compound, symmetry, system, functional, remark, result, measured
YVO4, I41/amd, "+2% biaxial strain in the (100) plane, other dimensions held", PET-OMat-S (machine-learned potential), -, strain energy 10.63 meV per atom; ⟨σ_∥⟩ (tension positive) 5.871 GPa, -
K2Ca2SbBi, "P4mm, tetragonal", -, DFT-PBEsol, -, lowest zone-center optical phonon frequency (negative if imaginary) 51.76 1/cm; direction-averaged optical dielectric constant 6.686; directionally averaged long-wavelength refractive index 2.586, -
SrFe2Se6, "P-31m, trigonal", under an applied pressure of 1 GPa, DFT-PBEsol, "doubtful: the cells may differ in a second way, such as a distortion that only some of them made, so their differences needn't come from the stated change", magnetic moment per atom 0.34 μ_B/atom, -
Pt3Ag5, "Cmmm, orthorhombic", -, HISS, -, mean density of states in a window of roughly ±0.2 eV centred on E_F 0.323 states/eV per atom, -
Hf2Ni4ZnGa, "P-3m1, trigonal", uniaxial strain ε = -0.8% along [1-100], DFT-r2SCAN, -, length of lattice vector a 4.016 Å; lattice parameter c 7.965 Å; crystallographic density D_x 10.79 g cm⁻³; nearest-neighbor distance averaged over all atoms 2.476 Å; minimum first-shell distance around Ga 2.417 Å; longest Ga–neighbour distance in the first coordination sphere 2.430 Å, -
TaNbCo, P4/nbm, -, DFT-PBEsol, -, formation energy from the elements -0.23 eV atom⁻¹, -
C8H6O4, "P-1, triclinic", under an applied pressure of 1 GPa, HSE06+D3(BJ), -, mean atomic volume 8.9 Å3/atom, "C8H6O4 (P-1) at ambient pressure: volume = 9.85 Å³/atom (298 K, diffraction)"
C12H12N2O2, "P-1, triclinic", under an applied pressure of 3 GPa, r2SCAN+rVV10, -, mean atomic volume 7.8 Å3/atom, -
Ba2PtPdSn4, Amm2, -, MACE-MPA-0 (machine-learned potential), -, lowest zone-center optical phonon frequency (negative if imaginary) 47.71 1/cm, -
Cs3NaTe4, "Immm, orthorhombic", -, rMGGAC, -, calculated E_g^dir 1.497 eV, -
PbTi2GeO6, "Fm-3m, cubic", under an applied pressure of 8 GPa, MACE-MPA-0 (machine-learned potential), -, mean atomic volume 11.7 Å3/atom, -
Ge2SnSe2Te2, C2/m, -, rev-vdW-DF2, -, calculated E_gap 0.00 eV, -